DFT results

Rh2O3 in R-3c | B3LYP | cell length a 5.174 Å | unit-cell edge length c 14.013 Å; vs observed: a = 5.11, c = 13.83 Å (D5_1 type (corundum))
cubic perovskite RbCoF3, using the r2SCAN+U-optimized structure | r2SCAN+U with independent particles and G0W0's gap | ion-clamped dielectric constant 2.31; vs observed: electronic permittivity 2.18 (infrared reflectivity fit)
chalcostibite CuSbS2 | DFT-LDA | ion-clamped dielectric constant 15.7
skutterudite RhAs3 | LAK | formation energy per atom -0.43 eV/atom
FeSi-type OsSi in P213 | r2SCAN-L | formation energy per atom -0.25 eV/atom; vs observed: formation enthalpy -65.2 kJ/mol (298 K)
CoGa3 in P42/mnm | revTPSS | spin moment per Co atom 0.00 μB
NaH3Se2O6 in P21/c | HSE06+D3 | cell length a 5.747 Å | b-axis lattice constant 4.761 Å | unit-cell edge length c 11.532 Å | lattice angle β 118.55 °
RbTiO(PO4) in Pna21 | r2SCAN0 | computed band gap 5.99 eV; vs observed: optical gap 3.22 eV (along c, polarized transmission)